- hexagonal silica (SiO<sub>2</sub>) (space group P6<sub>3</sub>22), +1.2% biaxial strain in the (10-10) plane: WC calculated lowest direct bandgap 5.545 eV; vs experimental value: unstrained SiO2 (P42/mnm): optical gap = 8.75 eV (single crystal, 290 K, optical absorption threshold)
- TiHfO4 (space group F-43m), +1% biaxial strain in the (001) plane, other dimensions held: PBEsol calculated lowest direct bandgap 3.968 eV
- tetragonal strontium zirconate (SrZrO<sub>3</sub>) (space group P4mm): PBEsol calculated lowest direct bandgap 3.630 eV
- tetragonal RbNaMgF<sub>4</sub> (space group P4/mmm): HSE06@PBE calculated lowest direct bandgap 7.316 eV